Computed values

Compound  Space group  measured  Theory  Result
W5Te8  C2/m  -  r2SCAN  d_avg (W site to first-shell neighbours) 2.787 Å
rosiaite (PbSb₂O₆)  -  volume = 14.54 Å³/atom (diffraction)  WC  V/N 15 Å^3/atom
SnAg₂S₂Te  Cmc2₁, No. 36  -  HSE06  calculated lowest direct band-gap energy E_dir 1.216 eV
C₈H₄Cr₂S₈P₂  Cmce, No. 64  -  r²SCAN0  calculated bandgap energy 2.8 eV